Simulation summary

With WC, we obtain for CsIn4Br5 in I4/m an average electron effective mass of 0.59 m0.
Calculations on In2Ga3N5 in No. 119 (at 2 gigapascals) with HSE06 (remark: without LO-TO splitting) yield a highest phonon wavenumber at q = 0 (without LO–TO splitting) of 696 cm^-1.
Calculations on LiRhSe2 in No. 164 with HSE06 yield a computed direct gap E_g,dir of 1.580 eV.
With r²SCAN, we obtain for LiYS2 in No. 141 (ε_biax = -0.8% in the (001) plane) a min. optical phonon freq. at Γ (imag. as negative) of 96.89 cm^-1, a mean clamped-ion dielectric constant of 5.454, a zero-frequency electronic refractive index (directional average) of 2.335 and a refractive index difference n_e − n_o of -0.055.
With GGA-PBEsol, we obtain for ZrAuZn2 in No. 123 a computed bandgap of 0.0 eV.
Calculations on SrMgAuGe2 in I-4m2 with HSE06 yield a density of states N(E) averaged over approximately E_F ± 0.4 eV of 0.203 states/eV per atom and a maximum zone-centre vibrational frequency of the computational cell of 268.6 cm^-1.
Calculations on V2MoCu in Fm-3m with GGA-PBEsol yield a density of states N(E) averaged over approximately E_F ± 0.2 eV of 1.271 states/eV per atom, a shear modulus (VRH average) of 44.08 GPa, an isotropic Young's modulus in the Voigt–Reuss–Hill (VRH) scheme of 123.6 GPa, a C11 of 240.9 GPa, a C12 of 195.4 GPa and a C44 of 68.43 GPa.
Calculations on alpha-Bi2SeO5 (ε_biax = +3% in the (001) plane) with r2SCAN+D3(BJ) yield a V/N of 17 Å³ per atom. Measurements on unstrained Bi2SeO5 (Aem2) find a volume of 15.91 Å³/atom (293 K, diffraction).
With HSE06, we obtain for NbPtAl2 in No. 123 a V/N of 15 Å³ per atom.
With r²SCAN, we obtain for ZnCdSi2Ge2O10 in No. 5 a V/N of 11 Å³ per atom.
Calculations on MgZrZn in No. 129 with r²SCAN yield a V/N of 19 Å³ per atom.
Calculations on CsRb3AuICl2 in No. 6 with r2SCAN+D3(BJ)-ATM yield a ΔH_f of -1.7 eV/atom.
Calculations on NiAs-type baria in No. 194 (ε_biax = -3% in the (11-20) plane) with GGA-PBEsol yield a V/N of 19 Å³ per atom.
Calculations on Cu2AgZn in No. 123 (fixed Pd2AgZn cell) with HSE06 yield a computed bandgap of 0.0 eV.
With HSEsol, we obtain for Sc4Au6CuPd in No. 107 a computed bandgap of 0.0 eV.
Calculations on Tl2SeSO5 in No. 1 with HSE06 yield a min. optical phonon freq. at Γ (imag. as negative) of 26.62 cm^-1.
With LDA, we obtain for Ti3V2WRh3Ga3 in No. 44 (remark: doubtful: it includes the strain energy of another functional's geometry) a ΔH_f of -0.4 eV/atom.
With WC, we obtain for TaPt in No. 123 a density of states N(E) averaged over approximately E_F ± 0.2 eV of 0.566 states/eV per atom and a mean Fermi velocity ⟨v_F⟩ of 6.215 10⁵ m/s.
With r²SCAN, we obtain for MgCdAg2 in Fm-3m a V/N of 18 Å³ per atom. When MgCdAg2 (Fm-3m) is measured, the volume is 18.29 Å³/atom (diffraction).
Calculations on Ta3Ru in No. 225 with r²SCAN yield a ΔH_f of -0.2 eV/atom.
With GGA-PBEsol, we obtain for ScNiAs in F-43m (-0.5% biaxial strain in the (001) plane) an E_strain of 0.677 meV per atom and a mean in-plane stress (negative in compression) of -1.232 GPa.
Calculations on zinc-blende GaSb in F-43m (at 1 GPa) with HSE06 yield a computed bandgap of 0.8 eV. Experimentally, GaSb (sphalerite, F-43m) at ambient pressure has a band gap of 0.7 eV.
With HSE06, we obtain for W2TiAl in P42/mmc a density of states N(E) averaged over approximately E_F ± 0.2 eV of 0.722 states/eV per atom.
With SevenNet-0 (machine-learned potential), we obtain for InGa3P3Sb in R3m (+1% biaxial strain in the (0001) plane, other dimensions held) an E_strain of 1.838 meV per atom and a mean in-plane stress (negative in compression) of 1.180 GPa.